DFT results

crystal, space group, functional, result, experiment
BaTiO3, C2/c, r²SCAN, Bader partial charge averaged over Ba sites 1.59 e; Bader partial charge averaged over Ti sites 2.26 e; Bader partial charge averaged over O sites -1.28 e, -
Zr₂Ru₃Al, P4/mmm, r²SCAN, stiffness matrix element C11 367 GPa; stiffness matrix element C12 111 GPa; stiffness matrix element C13 115 GPa; stiffness matrix element C33 385 GPa; stiffness matrix element C44 68.0 GPa; stiffness matrix element C66 86.1 GPa, -
Bi₆GeTe₁₀, R3̄m, r2SCAN+rVV10, NN Ge–Te separation 3.01 angstrom; NN Bi–Te separation 3.06 angstrom, -
LiBaCeO₃, Cmcm, r2SCAN+U, effective electron mass in the a direction 0.42 m₀; electron mass parallel to the b-axis 0.70 m₀; electron effective mass along [001] 0.96 m₀, -
BaRu₄As₁₂, Im3̄, r²SCAN, stiffness matrix element C11 248 GPa; stiffness matrix element C12 72.3 GPa; stiffness matrix element C44 78.3 GPa, -
LiLuPdSi, F4̄3m, r²SCAN, V/N 16 A^3/atom, -
Sr3(BO3)2, Pnnm, r²SCAN, V/N 15 A^3/atom, Sr3(BO3)2 (R-3c): volume 13.48 Å³/atom (diffraction)
LaCeCu2O2Te2, P4mm, r²SCAN, magnitude of the Cu quadrupole coupling constant 3.04 MHz; max. NQR freq. (Cu) 1.59 MHz; EFG tensor eigenvalue Vzz for O 0.31 ×10²¹ V/m²; EFG asymmetry parameter η at the O site 0.56; magnitude of the O quadrupole coupling constant 0.192 MHz; max. NQR freq. (O) 0.055 MHz, -